| Formula | Space group | System | Method | Remark | Result | observed |
|---|---|---|---|---|---|---|
| Lu2S2Te | Immm | - | LAK | doubtful: it includes the strain energy of another functional's geometry | E_f -2.03 eV per atom | - |
| Bi2O2Se | I4/mmm | - | DFT-PBEsol | doubtful | κ_ph(300 K) perpendicular to the c axis 3.447 W/m·K | thermal conductivity = 1.74 W/(m K) (single crystal, in the basal plane, 300 K, frequency-domain thermoreflectance) |
| MgGeP2 | I-42d | - | DFT-PBEsol | - | bulk modulus 69 GPa | - |
| CN | Pnnm | [010] axis strained uniaxially by +0.5% | DFT-r2SCAN | - | ΔE vs. the undeformed cell 0.231 meV/atom; uniaxial stress σ (positive in tension) 2.396 GPa | - |
| Ir4P4Te3S | R3 | +3% biaxial strain in (0001), no Poisson relaxation | DFT-PBEsol | - | ΔE vs. the undeformed cell 35.77 meV/atom; average in-plane stress (σ_xx + σ_yy)/2 (tensile > 0) 10.14 GPa | - |
| Cs2SrF4 | I4/mmm | - | PET-MAD-S 1.6 (machine-learned potential) | - | lowest ω_opt(Γ) (< 0 if imaginary) 38.68 cm^-1 | - |
| In3Ga2AlSb6 | P-4m2 | - | PET-OMat-S (machine-learned potential) | - | lowest ω_opt(Γ) (< 0 if imaginary) 32.68 cm^-1; mean phonon thermal conductivity κ_ph at a temperature of 300 K 8.855 W/m·K; κ_ph(300 K) perpendicular to the c axis 9.571 W/m·K; κ_ph ∥ c at room temperature 7.422 W/m·K; orientation-averaged phonon thermal conductivity at room temperature for isotopically pure material 8.916 W/m·K | - |
| Al3B2As5 | Imm2 | biaxial ε_∥ = -1.5%, (100) plane | DFT-PBEsol | without LO-TO splitting | highest Γ-point phonon frequency 631 cm^-1 | - |